Calculated properties

Q: What does M11-L give for HfIr7 (#225)?
A: The electronic density of states near the Fermi level (within about 0.2 eV) is 0.576 states/eV per atom.

Task: estimate the DFT (LDA) result for MoS2 (#187).
Answer: calculated energy band gap 0.82 eV

Q: What does r2SCAN+rVV10 give for W2Pb2S5Se3 (#156) (under 2 GPa)?
A: The lattice parameter a is 3.540 Å, the density ρ is 7.680 g/cm^3, the average nearest-neighbor distance is 2.579 Å, the minimum first-shell distance around W is 2.466 Å, the longest W bond length in the first coordination shell is 2.572 Å and the change in cell volume is -4.796 %.

Q: What does DFT (LDA) give for ScTaN2O (P4mm) (remark: doubtful)?
A: The hole effective mass (harmonic mean over directions) is 0.553 m₀.

Q: What does DFT (r2SCAN) give for Sr3FeNb2O9 (#164)?
A: The total magnetic moment per atom is 0.27 μB per atom.

Q: What does DFT (r2SCAN) give for GaNbO4 (Pnc2)?
A: The bulk modulus B0 is 203 GPa.

Q: What does MS-PBEl give for Ca2RuNbO6 (#12) (remark: doubtful: it includes the strain energy of another functional's geometry)?
A: The ΔHf is -2.37 eV per atom.

Q: What does mBEEF give for FeRu5Si4 (#123) (remark: not the ground state; doubtful: it includes the strain energy of another functional's geometry)?
A: The ΔHf is -0.59 eV per atom.

Task: estimate the DFT (r2SCAN) result for thortveitite-type Mg2As2O7 (#12).
Answer: atomic volume 11.8 Å^3/atom
In experiments on it, the volume is 11.77 Å³/atom (diffraction).

Q: What does hybrid DFT (HSE06) give for Ag2MgSiSeTe3 (#8)?
A: The ΔHf is -0.44 eV per atom.

Task: estimate the OFR2 result for ZrGe2 (#191).
Answer: ΔHf -0.10 eV per atom

Task: estimate the DFT (r2SCAN) result for LuSeH (#187).
Answer: ΔHf -1.56 eV per atom

Task: estimate the DFT (r2SCAN) result for V2MoO8 (#35).
Answer: CBM effective mass 1.01 m₀

Task: estimate the WC result for CoAu5Al2Bi2 (#156).
Answer: electronic density of states near the Fermi level (within about 0.2 eV) 0.451 states/eV per atom

Task: estimate the MACE-MPA-0 (machine-learned potential) result for Ga8N3As4Sb (#156).
Answer: bulk modulus B0 67 GPa

Task: estimate the rev-vdW-DF2 result for MnPd5As (#123) (uud spin arrangement).
Answer: electronic density of states near the Fermi level (within about 0.4 eV) 0.427 states/eV per atom, degree of spin polarisation around EF 10.47 % and maximum spin magnetic moment on a single atom 4.008 μ_B